{"compound": "WNbTe4", "space_group": "Cm", "system": "two-dimensional (2D) nanosheet, 3-layer stack", "method": "rVV10", "computed E_gap [eV]": 0.00}
{"compound": "Al2InAs3", "space_group": "I-4m2", "method": "HSE06@PBE", "computed E_gap [eV]": 1.79}
{"compound": "Al5Ni4Co", "space_group": "P4/m", "system": "(110) face, 18.3 Å thick film", "method": "GGA-PBE", "computed E_gap [eV]": 0.00}
{"compound": "In2GaAsP2", "space_group": "Cc", "method": "HSE06+D3(BJ)", "computed E_gap [eV]": 1.53}
{"compound": "Pd3P2S8", "space_group": "P-3m1", "system": "two-dimensional (2D) nanosheet, 1-layer slab", "method": "DFT-LDA", "computed E_gap [eV]": 1.80, "expt.": "Pd3P2S8 (P-3m1): optical gap 2.57 eV (nanostructure, 2 layers, UV-Vis absorption onset)"}
{"compound": "L12 NiFe3", "space_group": "Pm-3m", "method": "revPBE", "computed E_gap [eV]": 0.00}
{"compound": "Mg4KAsO3", "space_group": "P-6m2", "method": "DFT-LDA", "computed E_gap [eV]": 1.12}
{"compound": "BiSc2SbSe2Te4", "system": "sheet", "method": "GGA-PBEsol", "computed E_gap [eV]": 0.63}